{"formula": "Ag-Cu-La-Bi compound AgCu₂LaBi₂", "sg": "P3̄m1, trigonal", "xc": "r2SCAN", "formation energy per atom [eV atom⁻¹]": -0.28}
{"formula": "Zn₅Cd₂S₄Se₃", "sg": "R3m, rhombohedral", "xc": "r2SCAN", "formation energy per atom [eV atom⁻¹]": -0.85}
{"formula": "LuHI2", "sg": "P63/mmc", "xc": "r²SCAN+D3(BJ)", "formation energy per atom [eV atom⁻¹]": -1.48}
{"formula": "PtNiF₂ (platinum nickel fluoride)", "sg": "R3̄m, rhombohedral", "xc": "mBEEF", "remark": "doubtful: it includes the strain energy of another functional's geometry", "formation energy per atom [eV atom⁻¹]": -1.18}
{"formula": "In5SbTe9", "sg": "P31m", "xc": "r²SCAN+D3(BJ)", "formation energy per atom [eV atom⁻¹]": -0.34}
{"formula": "W2MoCrN4", "sg": "P-62m", "xc": "PBEsol", "formation energy per atom [eV atom⁻¹]": -0.49}
{"formula": "W-Pt-Cu-Ni compound W₂Pt₄CuNi", "sg": "P4/nmm, tetragonal", "xc": "BEEF-vdW", "remark": "doubtful: it includes the strain energy of another functional's geometry", "formation energy per atom [eV atom⁻¹]": -0.14}
{"formula": "BiTiF6", "sg": "R-3", "xc": "LDA", "remark": "doubtful: it includes the strain energy of another functional's geometry", "formation energy per atom [eV atom⁻¹]": -3.03}
{"formula": "CuIn6Sb2", "sg": "P-62c", "xc": "r2SCAN", "formation energy per atom [eV atom⁻¹]": 0.07}
{"formula": "Au₂In₂Sb (gold indium antimonide)", "sg": "P3̄m1, trigonal", "xc": "rMS-RPBEl", "formation energy per atom [eV atom⁻¹]": -0.15}
{"formula": "MgNb2Pt4Zn", "sg": "R-3m", "xc": "PET-OMat-S (machine-learned potential)", "formation energy per atom [eV atom⁻¹]": -0.52}
{"formula": "RbNa₂ReO₄ (rubidium sodium rhenium oxide)", "sg": "I4̄, tetragonal", "xc": "r2SCAN", "formation energy per atom [eV atom⁻¹]": -1.76}
{"formula": "PbV2O6", "sg": "P-31m", "xc": "RPA@r²SCAN", "formation energy per atom [eV atom⁻¹]": -2.07, "experiment": "PbV2O6 (Pnma): formation enthalpy = -1842 kJ/mol (room-temperature solution calorimetry)"}
{"formula": "C₉H₇N₃OS", "sg": "P1̄, triclinic", "xc": "rVV10", "formation energy per atom [eV atom⁻¹]": -0.16}
{"formula": "BaSbAs", "sg": "P2₁/m, monoclinic", "xc": "TPSS", "remark": "doubtful: it includes the strain energy of another functional's geometry", "formation energy per atom [eV atom⁻¹]": -0.87}
{"formula": "B2 AlFe", "xc": "r2SCAN", "formation energy per atom [eV atom⁻¹]": -0.14, "experiment": "formation enthalpy = -50 kJ/mol (thermochemical measurement)"}
{"formula": "MgAg2GeSe4", "sg": "P1", "xc": "MS1", "remark": "doubtful: it includes the strain energy of another functional's geometry", "formation energy per atom [eV atom⁻¹]": -0.46}
{"formula": "VIr₄Si₅ (vanadium iridium silicide)", "sg": "P3m1, trigonal", "xc": "HSE06", "formation energy per atom [eV atom⁻¹]": -0.62}
{"formula": "W₂SrBa₃O₆F₈", "sg": "P1, triclinic", "xc": "LDA", "remark": "doubtful: it includes the strain energy of another functional's geometry", "formation energy per atom [eV atom⁻¹]": -3.56}
{"formula": "Ti-Nb-Co-Ag compound TiNb₃Co₇Ag", "sg": "R3m, rhombohedral", "xc": "PET-OMat-S (machine-learned potential)", "formation energy per atom [eV atom⁻¹]": -0.06}
{"formula": "Pb₄SSe₂Te", "sg": "I4̄m2, tetragonal", "xc": "PET-MAD-S 1.6 (machine-learned potential)", "formation energy per atom [eV atom⁻¹]": -0.61}
{"formula": "Nb-Ru compound NbRu₃", "sg": "I4/mmm, tetragonal", "xc": "PET-MAD-S 1.6 (machine-learned potential)", "formation energy per atom [eV atom⁻¹]": -0.11}
{"formula": "Cd2Sn2SiO8", "sg": "C2/m", "xc": "r2SCAN", "formation energy per atom [eV atom⁻¹]": -1.75}
{"formula": "Hg-In compound HgIn₇", "sg": "Fm3̄m, cubic", "xc": "SevenNet-l3i5 (machine-learned potential)", "formation energy per atom [eV atom⁻¹]": 0.01}